DFT results

We ran HSE12s on the (11-20) surface of PbHfO3 in R-3 (11.3 Å film) and found that its calculated lowest direct bandgap is 4.577 eV. When bulk PbHfO3 (perovskite, Pbam) is measured, the band gap is 3.4 eV (optical measurement).

We ran DFT-HSE06 on the (010) surface of Cs2TlAs in Amm2 (8.4 Å film) and found that its calculated lowest direct bandgap is 0.358 eV.

We ran DFT-HSE06 on SrScAgSSe$_{2}$ in Cmcm, orthorhombic and found that its calculated lowest direct bandgap is 2.265 eV.

We ran optB86b-vdW on Sr$_{2}$AlGeAs in P2$_{1}$/m, monoclinic and found that its calculated lowest direct bandgap is 0.384 eV.

We ran DFT-HSE06 on a (100)-oriented surface of InAl$_{4}$P$_{5}$ in I$\bar{4}$, tetragonal (thickness t = 17.5 Å) and found that its calculated lowest direct bandgap is 1.436 eV.

We ran HSE12s on a (11$\bar{2}$0)-oriented surface of RbKAg$_{2}$Te$_{2}$ in P$\bar{3}$m1, trigonal (thickness t = 7.1 Å) and found that its calculated lowest direct bandgap is 2.227 eV.

We ran SCAN on InGaAlAs$_{3}$ in P3m1, trigonal and found that its calculated lowest direct bandgap is 0.371 eV.

We ran DFT-r2SCAN on a (010)-oriented surface of HgZnS$_{2}$ in Pna2$_{1}$, orthorhombic (thickness t = 11.9 Å) and found that its calculated lowest direct bandgap is 1.713 eV.

We ran DFT-HSE06 on a (010)-oriented surface of SrMgSn in Pnma, orthorhombic (thickness t = 7.3 Å) and found that its calculated lowest direct bandgap is 0.428 eV.

When the (100) surface of InGa2P3 in C2 (11.8 Å film) is calculated with HISS+SOC, the calculated lowest direct bandgap is 2.184 eV.

When a sheet of BiSF in Pnma (2 layers) is calculated with HSE06+D3(BJ), the calculated lowest direct bandgap is 2.932 eV.

When InAlO$_{3}$ in R3c, rhombohedral is calculated with SOGGA, the calculated lowest direct bandgap is 2.480 eV.

When a (010)-oriented surface of LaBiO$_{2}$Se in P2$_{1}$/m, monoclinic (thickness t = 6.1 Å) is calculated with PBEsol+D3, the calculated lowest direct bandgap is 2.060 eV.

We ran DFT-r2SCAN on a (010)-oriented surface of Cd$_{3}$Se$_{2}$Te in Fdd2, orthorhombic (thickness t = 19.8 Å) and found that its calculated lowest direct bandgap is 1.371 eV.

When a (010)-oriented surface of ytterbium(II) bromide in Pbca, orthorhombic (thickness t = 13.5 Å) is calculated with DFT-HSE06 (remark: doubtful), the calculated lowest direct bandgap is 3.190 eV.

When the (010) surface of Ga2AlPAs2 in Imm2 (5.9 Å film) is calculated with GW (G0W0@r²SCAN), the calculated lowest direct bandgap is 1.871 eV.

We ran HSEsol on a two-dimensional (2D) nanosheet of H$_{3}$OBr in R3m, rhombohedral (2L) and found that its calculated lowest direct bandgap is 5.905 eV.

When the (100) surface of NaBeP in P4/nmm (5.6 Å film) is calculated with r²SCAN+D4, the calculated lowest direct bandgap is 1.161 eV.

We ran DFT-PBEsol on Zn$_{5}$SeTe$_{4}$ in Cm, monoclinic and found that its calculated lowest direct bandgap is 1.120 eV.

When orthorhombic TlO4Cl in Pnma is calculated with DFT (LDA), the calculated lowest direct bandgap is 4.647 eV.

We ran DFT-HSE06 on MgZrIrAl in F$\bar{4}$3m, cubic and found that its calculated lowest direct bandgap is 2.011 eV and its hole effective mass m$_{h}$* harmonically averaged over directions is 0.562 m_e.

We ran HSE06+D3 on a two-dimensional (2D) nanosheet of Hf$_{2}$Zr$_{3}$S$_{7}$Se$_{3}$ in Cm, monoclinic (1L nanosheet) and found that its calculated lowest direct bandgap is 1.633 eV.

When Ag2SiTe3 in Cc is calculated with DFT-HSE06, the calculated lowest direct bandgap is 1.054 eV.

We ran r²SCAN+rVV10 on a (010)-oriented surface of Li$_{2}$Ba$_{2}$ZrS$_{5}$ in C2/m, monoclinic (thickness t = 6.0 Å) and found that its calculated lowest direct bandgap is 0.625 eV.